According to GGA-PBEsol, GeGa2Te4 (I-4m2, no. 119) (using the GeSb2Te4 cell parameters) has a density of states within about 0.2 eV of the Fermi level of 0.653 states/eV per atom. At the SevenNet-l3i5 (machine-learned potential) level, nickel monoarsenide (Cmc2_1, no. 36) (remark: doubtful) shows a volume of 14 Å³ per atom. In the lab, it shows a volume of 14.27 Å³/atom (diffraction). According to PET-OMat-S (machine-learned potential), TiPdNi2Si4 (Pm, no. 6) has an energy of formation of -0.4 eV per atom. According to RPBE+D3, lithium bismuthate (R-3c, no. 167) has a volume of 12 Å³ per atom. According to HSE, a sheet of TiSn2Se6 (-1.5% uniaxial strain along a shortest lattice vector) (remark: doubtful: the result may owe much to the strain of another method's geometry) has an electron affinity of 5.7 eV. At the GGA-PBE level, MgZn2O3 (Cm) (+2% biaxial strain in the (001) plane) shows a hole mass (harmonic mean over directions) of 0.671 m_e, an energy relative to the unstrained cell of 5.882 meV/atom and a mean in-plane stress, positive in tension of 3.826 GPa. At the SCAN level, Co4NiSi10 (R-3m) (remark: doubtful: it includes the strain energy of another functional's geometry) shows an energy of formation of -0.4 eV per atom. According to GGA-PBEsol, ZrTiN2 (Cmmm) (+1% biaxial strain in the (010) plane) has a density of states within about 0.4 eV of the Fermi level of 0.388 states/eV per atom, an energy relative to the unstrained cell of 3.384 meV/atom and a mean in-plane stress, positive in tension of 5.226 GPa. According to MACE-MPA-0 (machine-learned potential), FeCoMn2 (Fm-3m, no. 225) has a longitudinal speed of sound in a polycrystal of 5.808 km/s, a transverse speed of sound in a polycrystal of 3.344 km/s and an elastic Debye temperature of 486.9 K. According to DFT-LDA, CuFeV4O12 (P-1) (+0.5% uniaxial strain along [100]) has a volume of 12 Å³ per atom. At the GGA-PBEsol level, Cu2GaInO4 (P-3m1) shows a density of 6.338 g/cm³, a mean distance to the nearest neighbour of 1.899 Å, a lattice constant a of 3.137 Å, a lattice constant c of 11.54 Å and a mean distance from the In site to its 6 nearest neighbours of 2.146 Å. At the GGA-PBEsol level, Ga6PNAs4 (Pmm2, no. 25) shows a density of 5.272 g/cm³, a mean distance to the nearest neighbour of 2.255 Å, a lattice constant a of 3.847 Å, a lattice constant b of 11.61 Å and a lattice constant c of 5.383 Å.